Simulation summary

Compound & Symmetry & Case & experiment & Theory & Remark & V/N [A^3/atom] \\
\hline
wurtzite BAs & P63mc & -3% uniaxial strain along [0001] & unstrained BAs (F-43m): volume 13.63 Å³/atom (diffraction) & r2SCAN & - & 13.3 \\
cubic TiTaMnPt & F-43m & - & - & AM05 & - & 14.7 \\
orthorhombic Br$_{3}$F & Cmc2$_{1}$ & - & - & r2SCAN+D4 & - & 27.6 \\
chalcopyrite CdGeAs2 & I-42d & - & - & PET-OMAD-S (machine-learned potential) & - & 25.0 \\
tetragonal MgC$_{2}$ & P4$_{2}$/mnm & - & - & rVV10 & - & 12.9 \\
rhombohedral MgPb$_{3}$S$_{3}$Se & R3m & - & - & HSE06 & - & 24.9 \\
tetragonal Hf$_{3}$Zn & P4/mmm & - & - & PET-OMat-S (machine-learned potential) & - & 20.4 \\
hcp Cd & - & uniaxial [11-20] strain of -0.75% & unstrained Cd (P63/mmc): volume 21.59 Å³/atom (diffraction) & PBEsol & - & 20.7 \\
hexagonal ScS & P-6m2 & - & ScS (Fm-3m): volume 17.23 Å³/atom (diffraction) & r2SCAN & - & 18.2 \\
Cu2In2SSe3 & C2 & - & - & LDA & - & 22.6 \\
WPt3 & P4/mmm & - & - & LDA & - & 14.8 \\
Y4Se5S & P-1 & - & - & PET-MAD-S 1.6 (machine-learned potential) & - & 28.1 \\
tetragonal YAgTe$_{2}$ & P-42$_{1}$m & - & - & r2SCAN+D3(BJ) & - & 29.2 \\
tetragonal IrNiGe$_{4}$ & P4/mmm & - & - & PBEsol & - & 16.1 \\
rhombohedral ordered In$_{0.4}$Ga$_{0.6}$As$_{0.4}$Sb$_{0.6}$ & R3m & -0.5% (10-10) biaxial strain & - & PBEsol & - & 28.3 \\
hexagonal Mg$_{3}$BAsO$_{3}$ & P6$_{3}$/mmc & - & - & r2SCAN & - & 13.5 \\
monoclinic Y$_{2}$ZrN$_{3}$ & C2/m & - & - & HSEsol & - & 13.2 \\
MgCdZnTe3 & Imm2 & - & - & r2SCAN & - & 32.5 \\
CdSi & Cmcm & - & - & r2SCAN-L & - & 22.7 \\
Ba2S3 & P-1 & - & - & PET-OMat-S (machine-learned potential) & - & 30.8 \\
rhombohedral ordered K$_{0.2}$Na$_{0.8}$Cl & R-3m & - & - & PET-MAD-S 1.6 (machine-learned potential) & - & 23.6 \\
CdSiN2 & I-42d & -2.25% biaxial strain in the (001) plane & - & PET-OMAD-S (machine-learned potential) & - & 11.6 \\
triclinic ordered LiIn$_{0.5}$Al$_{0.5}$Se$_{0.5}$S$_{1.5}$ & P1 & +0.8% (001) biaxial strain & - & BEEF-vdW & - & 22.6 \\
A15 Nb$_{3}$Ge & - & uniaxial [001] strain of -1.5% & unstrained Nb3Ge (Pm-3n): volume 17.25 Å³/atom (diffraction) & PET-OMat-S (machine-learned potential) & - & 17.2 \\
trigonal ordered Mg$_{0.5}$Zn$_{0.5}$S$_{0.75}$Se$_{0.25}$ & P3m1 & uniaxial [11-20] strain of +2% & - & r2SCAN & - & 22.1 \\
orthorhombic Ti$_{2}$NbSn & Ama2 & - & - & r2SCAN & - & 18.1 \\
monoclinic Sr$_{2}$CuAgAl$_{4}$Si$_{2}$ & C2 & - & - & HSE06 & - & 20.2 \\
tetragonal La$_{2}$AsN & P4/mmm & - & - & PBEsol & - & 23.8 \\
β-GaSe & - & starting from the P63/mmc structure & volume 24.24 Å³/atom (diffraction) & rev-vdW-DF2 & - & 25.0 \\
trigonal HfZr$_{2}$Se$_{3}$Te$_{3}$ & P31m & - & - & LDA & - & 25.7 \\
tetragonal CdTlCl & P4/nmm & - & - & PET-OMat-S (machine-learned potential) & - & 31.6 \\
trigonal HgAlTeI & P3m1 & - & - & PBEsol & doubtful: it relaxed to a cell whose proportions differ from the given one's by over 8% & 34.8 \\